Calculated properties

* tetragonal CrRbICl₂ [P4₂/mcm, no. 132]: r2SCAN+U calculated band gap 0.99 eV
* RbIrTaO6 [Imm2]: r2SCAN+rVV10 calculated E_g^dir 0.35 eV
* rhombohedral potassium thallium gadolinium oxide K₂TlGdO₄ [R3̄m, no. 166]: DFT (r2SCAN) volume per atom 16.2 Å^3/atom
* α-Gd₂S₃: DFT (PBE) theoretical density 6.11 g/cm³, crystal binding energy relative to isolated atoms 5.41 eV/atom; vs observed: density = 6.15 g/cm³ (orthorhombic)
* trigonal thallium cobalt manganese oxide TlCoMn₃O₈ [P3̄m1, no. 164]: r2SCAN+rVV10 G 34 GPa, elastic modulus (E) 87 GPa
* triclinic TiGdNaGeO₆ [P1̄, no. 2]: r2SCAN+U volume per atom 10.7 Å^3/atom
* cubic cobalt ruthenium oxide CoRu₂O₄ [Fd3̄m, no. 227]: r2SCAN+U theoretical density 6.99 g/cm³, energy relative to competing phases 100 meV atom⁻¹, electronic DOS g(E_F) 0.34 per eV per atom
* hexagonal vanadium beryllium phosphide V₂Be₄P₃ [P6̄2m, no. 189]: a learned potential, on a structure that the potential relaxed and DFT didn't volume after relaxation with a machine-learning interatomic potential instead of DFT 10.90 Å^3/atom, MLIP formation energy (MLIP-relaxed structure, no DFT relaxation) -0.223 eV/atom, ΔE_MLIP vs. competing phases (MLIP-relaxed, not DFT-relaxed) 274 meV atom⁻¹
* monoclinic Mn₂Tl₃As₂F₁₃ [C2/m, no. 12]: r2SCAN+U volume per atom 16.0 Å^3/atom
* monoclinic cesium chromium bromide CsCrBr₃ [C2/c, no. 15]: r2SCAN+rVV10 maximum local magnetic moment 3.51 μB, magnetic polarization J 0.00 T, ferromagnetic stabilization energy relative to the lowest competing magnetic order -36 meV per magnetic atom
* monoclinic SbTeI [C2/m, no. 12]: r2SCANh magnetic moment per atom 0.00 μB per atom
* stannite SnHgCu₂S₄: DFT (PBE) magnetic moment per atom 0.00 μB per atom
* La2MgGe2 [P4/mbm]: DFT (PBE) volume per atom 26.2 Å^3/atom
* tetragonal mercury gold iodide HgAuI₃ [I4̄2d, no. 122], spin-paired calculation: r2SCAN+rVV10 bulk modulus B_0 12 GPa
* tetragonal calcium gadolinium indium nitride CaGd₂InN [P4/mmm, no. 123]: DFT (r2SCAN) G 59.8 GPa, elastic modulus (E) 142 GPa
* hexagonal tungsten molybdenum carbide WMoC₂ [P6₃/mmc, no. 194]: DFT (PBE) calculated band gap 0.00 eV; vs observed: WMoC2 (hexagonal, P-6m2): band gap = 0 eV (a metal, no gap)
* cubic HfO₂ [Fm3̄m, no. 225]: DFT (PBE) volume per atom 11.0 Å^3/atom; vs observed: volume = 11.15 Å³/atom (diffraction)
* orthorhombic lanthanum bismuth aluminum oxide LaBiAl₂O₆ [Imm2, no. 44]: hybrid DFT (HSE06) volume per atom 10.9 Å^3/atom
* PbSiO3 [P21/c]: hybrid DFT (HSE06) calculated band gap 4.47 eV
* cubic ytterbium magnesium nickel hydride YbMgNiH₄ [P2₁3, no. 198]: DFT (r2SCAN) calculated band gap 0.72 eV
* monoclinic Gd₄Cu₅Zn₃ intermetallic [Pm, no. 6]: DFT (PBE) formation energy per atom -0.31 eV/atom
* tetragonal Ho₅Tl₃ intermetallic [I4/mcm, no. 140]: DFT (r2SCAN) (remark: 4f moments left out) magnetic moment per atom 0.00 μB per atom
* Si5N2Te2Cl10 [P1]: r2SCAN+D4 calculated E_g^dir 3.04 eV
* triclinic potassium chromium vanadium oxide KCrVO₆ [P1̄, no. 2]: r2SCAN+rVV10 theoretical density 3.15 g/cm³, crystal binding energy relative to isolated atoms 5.18 eV/atom